Computed values

compound; space group; case; method; remark; result; measured
double perovskite Ba2YSbO6; Fm-3m; -; HSE12; -; "computed widest DOS gap near the Fermi level E_F 6.183 eV; computed occupied-unoccupied gap 6.183 eV"; -
tetragonal silver manganese tin sulfide (Ag2MnSnS4); I-4, No. 82; substitutional bismuth on the tin site (BiSn), 1-in-4 replacement; r2SCAN meta-GGA; -; "computed widest DOS gap near the Fermi level E_F 0.742 eV; computed occupied-unoccupied gap 0.082 eV"; undoped Ag2MnSnS4 (monoclinic): band gap 2.0 eV
La2Sn2O7; Fd-3m; -; r²SCAN+SOC; -; "computed widest DOS gap near the Fermi level E_F 3.513 eV; computed occupied-unoccupied gap 3.513 eV"; band gap 4.5 eV (pyrochlore)
orthorhombic lanthanum gallium selenide (LaGaSe2); Pmc21, No. 26; neutral lanthanum vacancy defect (VLa), 32-site supercell; HSE06 hybrid DFT; -; "computed widest DOS gap near the Fermi level E_F 0.671 eV; computed occupied-unoccupied gap 0.000 eV"; -
orthorhombic lanthanum hafnium oxide (La2HfO5); Cmcm, No. 63; neutral hydrogen interstitial defect (H_i), 48-site supercell; HSE06 hybrid DFT; -; "computed widest DOS gap near the Fermi level E_F 4.000 eV; computed occupied-unoccupied gap 0.674 eV; total magnetic moment per cell 1 Bohr magnetons; largest atomic spin magnetic moment 0.035 Bohr magnetons"; -
rhombohedral iridium aluminum fluoride (IrAlF6); R-3, No. 148; -; HSE06 hybrid DFT; -; "computed widest DOS gap near the Fermi level E_F 4.460 eV; computed occupied-unoccupied gap 4.460 eV"; -
KBiSSe; R3m; neutral Se interstitial, 28-atom cell; HSE12; -; "computed widest DOS gap near the Fermi level E_F 1.801 eV; computed occupied-unoccupied gap 1.801 eV"; -
rhombohedral Ga3PSb2; R3, No. 146; neutral oxygen interstitial defect (O_i), 24-site supercell; HSE06 hybrid DFT; -; "computed widest DOS gap near the Fermi level E_F 0.584 eV; computed occupied-unoccupied gap 0.584 eV"; -
cubic perovskite STO; -; substitutional phosphorus on the titanium site (PTi), 1-in-8 replacement; DFT (PBEsol); -; "computed widest DOS gap near the Fermi level E_F 2.014 eV; computed occupied-unoccupied gap 0.000 eV"; undoped SrTiO3 (cubic perovskite, Pm-3m): band gap 3.25 eV
ZnTiSiO5; Cc; In substituting for Zn, 1 in 4; DD-r²SCANH; doubtful; computed widest DOS gap near the Fermi level E_F 3.028 eV; -
wurtzstannite CZGS; -; substitutional tellurium on the sulfur site (TeS) (site 2 of 3), 1-in-16 replacement; DD-RSH-CAM; -; "computed widest DOS gap near the Fermi level E_F 1.965 eV; computed occupied-unoccupied gap 1.965 eV"; undoped Cu2ZnGeS4 (orthorhombic, Pmn21): band gap 2.04 eV
monoclinic Pb5Cd2Se2Te5; Cm, No. 8; substitutional phosphorus on the tellurium site (PTe) (site 2 of 5), 1-in-15 replacement; HSE06 hybrid DFT; -; "computed widest DOS gap near the Fermi level E_F 0.537 eV; computed occupied-unoccupied gap 0.000 eV"; -
NiVO4; C2/c; neutral O vacancy (3-fold site), 36-atom cell; optB88-vdW+U; -; "computed widest DOS gap near the Fermi level E_F 1.078 eV; computed occupied-unoccupied gap 0.172 eV"; -
ThPdPb; F-43m; -; r²SCAN+rVV10; -; "computed widest DOS gap near the Fermi level E_F 0.345 eV; computed occupied-unoccupied gap 0.345 eV"; -
tetragonal ordered PbS0.2Se0.8; I4/m, No. 87; substitutional germanium on the lead site (GePb) (next to 2 S and 4 Se), 1-in-15 replacement; HSE06 hybrid DFT; -; "computed widest DOS gap near the Fermi level E_F 0.785 eV; computed occupied-unoccupied gap 0.785 eV"; -
tetragonal ordered In0.2Ga0.8P; I-4, No. 82; substitutional zinc on the gallium site (ZnGa), 1-in-12 replacement; HSE06 hybrid DFT; -; "computed widest DOS gap near the Fermi level E_F 2.207 eV; computed occupied-unoccupied gap 0.000 eV"; -
tetragonal GdBi2O4Cl; P4/mmm, No. 123; -3% biaxial strain in the (001) plane; DD-r²SCANH; -; "computed widest DOS gap near the Fermi level E_F 3.181 eV; computed occupied-unoccupied gap 3.181 eV; largest atomic spin magnetic moment 6.902 Bohr magnetons"; unstrained GdBi2O4Cl (P4/mmm): band gap 2.34 eV (powder, diffuse reflectance)
monoclinic Ge8SSe2Te5; Pm, No. 6; -; HSE12s; -; "computed widest DOS gap near the Fermi level E_F 0.511 eV; computed occupied-unoccupied gap 0.511 eV"; -
CdI2-type hafnium diselenide; -; substitutional indium on the hafnium site (InHf), doped with 11.1% indium; r²SCAN+D3(BJ); -; "computed widest DOS gap near the Fermi level E_F 0.822 eV; computed occupied-unoccupied gap 0.000 eV"; undoped HfSe2 (P-3m1): band gap 1.1 eV
K4CdCl6; R-3c; neutral Cd interstitial, 44-atom cell; HSE06 hybrid DFT; doubtful; computed widest DOS gap near the Fermi level E_F 2.892 eV; -
monoclinic yttrium scandium gallium nitride (YScGa2N4); P2/m, No. 10; neutral yttrium vacancy defect (VY), 32-site supercell; DD-r²SCANH; -; "computed widest DOS gap near the Fermi level E_F 1.897 eV; computed occupied-unoccupied gap 0.000 eV; total magnetic moment per cell 2.999 Bohr magnetons; largest atomic spin magnetic moment 0.327 Bohr magnetons"; -
rhombohedral GeSi11; R3, No. 146; -; HSE06 hybrid DFT; -; "computed widest DOS gap near the Fermi level E_F 0.954 eV; computed occupied-unoccupied gap 0.954 eV"; -
triclinic ordered Sn0.125Ge0.25Si0.625; P1, No. 1; substitutional boron on the silicon site (BSi) (site 4 of 5), 1-in-30 replacement; HSE06 hybrid DFT; -; "computed widest DOS gap near the Fermi level E_F 0.537 eV; computed occupied-unoccupied gap 0.000 eV"; -
Ga6Al2N5P3; Pm; neutral Ga vacancy (site 6 of 6), 32-atom cell; MS1; -; "computed widest DOS gap near the Fermi level E_F 0.238 eV; computed occupied-unoccupied gap 0.000 eV"; -